[HSE06] Al2AsSb (P3m1): calculated VBM–CBM gap = 0.8 eV
[HSE06@PBE] Lu2Si2O7 (Fd-3m), -0.5% uniaxial strain along [110]: calculated VBM–CBM gap = 7.2 eV; vs lab value: unstrained Lu2Si2O7 (C2/m): optical gap 7.15 eV (10 K, exciton peak in synchrotron VUV luminescence excitation)